Calculated properties

interstitial O near the interface of amorphous Al2O3 on bixbyite In2O3(001), 5.0 Å into the amorphous Al2O3 from interface 1, bonded to 2 Al + 1 O at charge 0, bonded to 3 Al at charge -2
functional: r²SCAN
remark: one site in one model; shallow levels aren't counted; its depth differs with its charge
q_stable (EF = E_VBM of bixbyite In2O3): 0.00 e
energetically favoured charge state with the Fermi level at the CB edge of bixbyite-phase In2O3: -2 e

reaction AlH3(N(CH3)3)* → AlH2(N(CH3)3)* + H* on Al/Sc-terminated Al3Sc(111) precovered with 2.5 (MeCp) per nm², A = 2.03 nm²
functional: harmonic transition-state theory on optB88-vdW//rev-vdW-DF2
remark: the same calculation in rev-vdW-DF2 missed its lab check on clean surfaces' barriers; the surface itself rearranges; the layer rearranges into a higher form than its reference, and a lower one may exist; it may split as it lands; may include a further rebuilding of the surface; may be too fast, as any rise to the separated fragments isn't counted
log10 k_fwd (s⁻¹) at 200 °C: 8.8
log10 k_fwd (s⁻¹) at 300 °C: 9.3
log10 k_fwd (s⁻¹) at 400 °C: 9.7

niobium metal (Nb) in Im-3m, under [111] uniaxial tensile stress
functional: r²SCAN
[1-10] lateral strain at a longitudinal tensile strain of 1%: -0.5 %
[1-10] lateral strain at a longitudinal tensile strain of 2.5%: -1.1 %
[1-10] lateral strain at a longitudinal tensile strain of 3.8%: -1.7 %
[1-10] lateral strain at a longitudinal tensile strain of 4.4%: -1.9 %
[1-10] lateral strain at a longitudinal tensile strain of 5%: -2.2 %
[1-10] lateral strain at a longitudinal tensile strain of 7.5%: -3.2 %

H-covered Si(001)-2×1 with rebonded SB steps, reaction Ge2H6(g) + H* → GeH3* + GeH4(g) (exchange with a surface group; the molecule's Ge atom gives one of its own H atoms to the leaving group, and takes the surface's) at a surface Si atom that is rebonded to a step, surface supercell of 4.73 nm²
functional: transition-state theory on ωB97M-V//r²SCAN+rVV10
remark: not checked against measurements
base-10 logarithm of the per-site rate (s⁻¹, per free site) of barrier crossing from the gas at 1 Torr and 400 °C: -6.0
base-10 logarithm of the per-site rate (s⁻¹, per free site) of barrier crossing from the gas at 1 Torr and 600 °C: -3.7
base-10 logarithm of the per-site rate (s⁻¹, per free site) of barrier crossing from the gas at 1 Torr and 800 °C: -2.3
base-10 logarithm of the per-site rate (s⁻¹, per free site) of barrier crossing from the gas at 1 Torr and 1000 °C: -1.3
log10[k(400 °C)/s⁻¹], starting from the adsorbed state: 1.1
log10[k(600 °C)/s⁻¹], starting from the adsorbed state: 3.9

α-aluminum oxide in R-3c, C-La pair (C_O–La_Al), charge 0, atom: C with 1 O at 1.71 Å, 3 Al at 1.90 to 1.98 Å and 1 La at 2.19 Å, part of the defect
functional: r²SCAN ΔSCF
remark: such values missed their lab check; less sure, as charge may have moved towards the hole
ΔEB(C 1s) relative to C_Al (q = +1): -9.20 eV
final-state contribution to the C 1s core-level shift relative to C on the Al site in charge state +1: -0.60 eV

Si0.5Ge0.5(100), with OH on each dimer's Si and H on its Ge, on alternate sides of the row, band of the Ge-H stretch of GeH bonded to three Si (one mode per cell) at the reacting site after the step O-H* + SiMe3(NMe2) → O-SiMe3* + HNMe2, 1.2 nm² cell
functional: r²SCAN+rVV10
remark: not checked against measurements; one random arrangement of the alloy; the product may have lower forms
integrated IR absorption intensity per cell, polarised along the surface normal: 23 km/mol

wurtzite ZnO in P63mc, interstitial C, charge +1, 1 unpaired electron, no free-carrier scattering, 1e20 defects/cm³, averaged over directions
functional: HSE06 (partly with r²SCAN force constants) + T-matrix and Boltzmann transport
remark: the same calculation in r2SCAN missed its lab check on dopants that give free carriers; the defect's scattering is probably a little low; leaves out scattering by the defect's spin or reorientation; from a small supercell, whose images affect the defect strongly; rough, as an atom is too loosely held to be harmonic
phonon thermal conductivity kph at room temperature for a Casimir length of 20 nm: 8.73 W/m-K
phonon thermal conductivity kph at room temperature for a Casimir length of 100 nm: 15.3 W/m-K
phonon thermal conductivity kph at room temperature for a Casimir length of 1000 nm: 24.3 W/m-K

Ti(C6H6)2/Si2Cl6/H2 thermal ALD of TiSi on the Si-terminated TiSi(210) surface (axes b < c < a), doses: 10 Pa for 2 s then 100 Pa for 10 s then 100 Pa for 10 s, with 5 s purges
functional: a mean-field microkinetic model on rev-vdW-DF2 (worse than guessing on published processes)
remark: this model missed its lab check; the model has no sink for the precursor's carbon, so any that stays limits growth; some by-products' volatility is assumed; no growth of TiSi, with solid C favoured; that may be false, as this functional puts deposition too far uphill; not yet steady
net Si deposition per ALD cycle at 300 °C: 0.0056 atoms/nm²
net Ti deposition per ALD cycle at 300 °C: 0.00 atoms/nm²

4H-silicon carbide, Sc-O pair (Sc_Si–O_i), 4H polytype, charge -3, on the Si site with 4 C at 1.88 to 1.89 Å, atom: Sc with 1 O at 1.98 Å and 4 C at 2.15 to 2.23 Å, part of the defect
functional: r²SCAN
ground-state Bader charge of Sc: 1.75 e

anatase TiO2 with 3 B for Ti and 1 interstitial B in 12 formula units, lowest arrangement found, stress-free, space group P1
functional: HSE06 on r²SCAN+rVV10 geometries
remark: not checked against measurements
calculated band gap Eg: 4.19 eV

non-crystalline In-Ga oxide of metal composition In:Ga = 1:2, O atom (bonded to 3 Ga; 2.61 Å from the defect) at interstitial H (charge +1; as a hydroxyl; nearest metals Ga at 2.5 Å, Ga at 2.7 Å, Ga at 2.7 Å, In at 2.7 Å and Ga at 3.3 Å)
functional: HSE06 on r²SCAN geometries
remark: such values missed their lab check; a learned potential made the glass
oxygen-17 quadrupolar coupling C_Q: 4.87 MHz

amorphous InGaZnO4 of low density (5.24 g/cm³), In atom (bonded to 5 O; 3.12 Å from the defect) at an O vacancy with one H 2.8 Å away (charge -1; as H on metal; the missing O was bonded to 2 Ga and 2 Zn; the metals nearest to the vacant site are Ga at 1.5 Å, Ga at 1.6 Å, Zn at 2.5 Å, Zn at 2.8 Å and Ga at 3.6 Å)
functional: r²SCAN
remark: such values missed their lab check, which had only other elements; a learned potential made the glass; metals trap two of the electrons, and in HSE06 such forms are almost never as stable as charge +1
¹¹⁵In NQCC (C_Q): -205 MHz
asymmetry parameter of the nuclear quadrupole interaction: 0.38

SiO2 on the polar faces of 4H-SiC, O atom (bonded to 2 Si at 1.60 to 1.76 Å with an angle of 116°; 2.9 Å from the defect's centre; 0.4 Å into the amorphous SiO2 from the interface at the C face (000-1) of 4H-SiC) at a Si vacancy (charge -1; spin moment 1 μB; 1.4 Å into the 4H-SiC from the interface at the C face (000-1) of 4H-SiC) in a stack
functional: PBEsol ΔSCF on HSE06 geometries
remark: atoms' shifts narrowly missed their lab check; one small model of the interface; the mean of any spin-split line; atoms move off their sites
O 1s CLS vs. the same atom with the defect absent: -1.82 eV

hydroxylated m-HfO2(-111) with 2.3 terminal and 2.3 bridging OH groups per nm², reaction O-Sn(NMe2)3* + H2O → O-Sn(NMe2)2(OH)* + HNMe2 (co-reactant's ligand exchange; following O-H* + Sn(NMe2)4 → O-Sn(NMe2)3* + HNMe2; the grafted Sn is bonded to two O of the surface), surface supercell of 1.31 nm²
functional: HSE06-D3(BJ)//r²SCAN+rVV10
remark: r2SCAN+rVV10 missed its lab check on barriers; a higher saddle may lie on the way; the barrier may be largely the molecule's release from another site
energy barrier measured from the adsorbed state: 1.33 eV
ETS − E(separated reactants): 0.06 eV
reverse activation energy from the adsorbed products: 0.86 eV

AlGa7As8 in F-43m, Cl interstitial (Cl_i), ordered phase of the alloy
functional: HSE06
dNN(Cl–Al) at q = +1: 2.18 Å
dNN(Cl–Al) at q = -1: 2.27 Å

RuOF4 adsorbed on F-precovered Ru(0001) with 11.8 F atoms per nm², A = 1.02 nm²
functional: RPBE//rev-vdW-DF2
remark: the same calculation in rev-vdW-DF2 missed its lab check on clean surfaces
adsorbate binding energy (negative = attractive): 0.10 eV

amorphous 5:1:6 indium-gallium-zinc oxide, O atom (bonded to 1 In and 3 Zn; 3.50 Å from the defect) at an O vacancy holding two H (charge +2; as one H on metal and a hydroxyl; the missing O was bonded to 2 In and 1 Ga; nearest metals Ga at 1.8 Å, In at 2.3 Å, In at 2.4 Å, Zn at 3.4 Å and Zn at 3.7 Å)
functional: LAK on r²SCAN geometries
remark: such values missed their lab check; a learned potential made the glass
oxygen-17 quadrupolar coupling C_Q: 3.19 MHz

vapor-phase conversion of Mo(CH2CHCHCH2)2 into Mo(CH2CHCHCH2)2(SiH3)2 via Si2H6 oxidative addition
functional: ωB97X-D3(BJ)
ΔS‡(298 K, 1 bar) from separated reactants on the triplet surface: -182.1 J/(mol K)
ΔE_ZPE (triplet TS minus separated reactants): 6.7 kJ/mol

H at the Σ11 (332)[1-10] symmetric tilt grain boundary of fcc Cu, solute coverage of one atom per 1.20 nm²
functional: r²SCAN
remark: not checked against measurements
segregation energy to the free surface from an interstitial site in bulk copper, solute left where cleavage leaves it (negative if bound): -0.73 eV

Al at the Σ5 (210)[001] symmetric tilt grain boundary in bcc W, occupying W lattice sites, 1.11 solutes per nm²
functional: r²SCAN
nearest-neighbour Al–W spacing (minimum): 2.53 Å
q_Bader(Al solute): 1.72 e
normal expansion relative to the clean grain boundary: -0.01 Å

H interstitial in 2:1:3 (In:Ga:Zn) amorphous In-Ga-Zn oxide
functional: r²SCAN
remark: a learned potential made the glass; not checked against measurements; some of its traps are shallow in r2SCAN, and may ionise in a larger cell
SD over sites of E(OH beside 2 trapped e⁻) − E(hydride) at q = -1: 0.38 eV

reaction Si(CH3)3(OCH(CH2N(CH3)2)(CH3))* → Si(CH3)2(OCH(CH2N(CH3)2)(CH3))* + CH3* on Ni(111)
functional: harmonic transition-state theory on rev-vdW-DF2
remark: this method missed its lab check on barriers
log10 k_fwd (s⁻¹) at 200 °C: -6.7
log10 k_fwd (s⁻¹) at 300 °C: -3.5
log10 k_fwd (s⁻¹) at 400 °C: -1.2
log10 of the backward rate constant in site⁻¹ s⁻¹ at 300 °C and unit coverages: -7.1
common logarithm of the reaction probability per molecule striking the surface from the gas at 300 °C: -10.4

rhodium aluminide (RhAl) in Pm-3m
functional: RPBE on r²SCAN geometries
enthalpy of formation: -1.06 eV atom⁻¹
experiment: formation enthalpy -212.7 kJ/mol (powder, direct synthesis calorimetry)

Mo in Im-3m, randomly placed Cu atoms on Mo sites, 6.0 per 100 lattice sites
functional: PBEsol
minimum Cu–Cu nearest-neighbor distance: 2.57 Å
shortest Cu–Mo distance: 2.63 Å
minimum Mo–Mo nearest-neighbor distance: 2.61 Å